Computed values

alpha-sodium ferrite was studied in HSE06, where its mean atomic volume equals 10.6 Å3/atom. As measured, NaFeO2 (Pna21) has a volume of 13.60 Å³/atom (diffraction).
Within r²SCAN, Sr2SnGeO6 [R-3] is found to have a mean atomic volume of 12.1 Å3/atom.
Within r²SCAN, U4BN3 [Pm-3m] (remark: the magnetic order is undecided) is found to have a maximum local magnetic moment of 1.62 Bohr magnetons, a magnetic polarization J of 0.00 T, an abs(P(E_F)) of 0.0 % and an energy change from FM to the most stable non-FM ordering of -1 meV per magnetic atom.
Fr₂KYCl₆ [I4/m] was studied in PBEsol, harmonic, where its lowest non-acoustic phonon frequency at Γ using the PBEsol functional (negative values denote imaginary modes) equals 14 cm^-1, its highest zone-centre vibrational frequency in PBEsol neglecting LO–TO splitting equals 272 cm^-1, its lowest phonon frequency at cell-doubling q-points (PBEsol, negative if imaginary) equals -9 cm^-1, its PBEsol frequency of the most unstable phonon mode (negative, or 0 if no mode is unstable) equals -9 cm^-1 and its ω_max (PBEsol phonons) equals 290 cm^-1.
CaCo2Ge2 [I4/mmm] was studied in r²SCAN, where its mass per unit volume equals 6.32 g/cm3, its energy relative to competing phases equals -58 meV per atom, its E_coh equals 4.26 eV/atom and its DOS(E_F) equals 0.33 per eV per atom.
Within HSE06, AgZn₂InTe₄ [I4̄2m] is found to have a calculated band-gap energy of 1.46 eV.
Rb₃LuI₆ [C2] was studied in HSE06, where its calculated band-gap energy equals 4.84 eV.
Within r²SCAN, CaFe₅As₃ [P2₁/m] is found to have a heat of formation of -0.30 eV/atom.
LiSr₂CoN₂ [P4₂/mnm] was studied in r²SCAN, where its maximum local magnetic moment equals 1.58 Bohr magnetons, its magnetic polarization J equals 0.22 T and its energy change from FM to the most stable non-FM ordering equals 10 meV per magnetic atom.
Ni₆U₂O₁₁ [P4/mmm] was studied in r²SCAN+U, where its maximum local magnetic moment equals 1.67 Bohr magnetons, its magnetic polarization J equals 0.00 T and its energy change from FM to the most stable non-FM ordering equals -68 meV per magnetic atom.
Within r²SCAN+U+rVV10, iron(II) chloride (FeCl₂) [Cmc2₁] is found to have a heat of formation of -1.22 eV/atom. In the lab, FeCl2 (lawrencite, R-3m) shows a formation enthalpy of -341.8 kJ/mol (298 K).
Within r²SCAN, KBaYWO6 [F-43m] is found to have a net spin moment of 0.00 Bohr magnetons per atom.
LuScCm₂O₆ [P2₁/c] was studied in r²SCAN, where its mass per unit volume equals 10.00 g/cm3, its energy relative to competing phases equals 16 meV per atom and its E_coh equals 6.98 eV/atom.
RbP₂N₃S [P2₁] was studied in r²SCAN+rVV10, where its heat of formation equals -0.79 eV/atom.
C-type chromium metaphosphate was studied in r²SCAN+U (remark: the magnetic order is undecided), where its net spin moment equals 0.23 Bohr magnetons per atom.
MoRuAs₂ [Pmn2₁] was studied in r²SCAN, where its calculated band-gap energy equals 0.00 eV.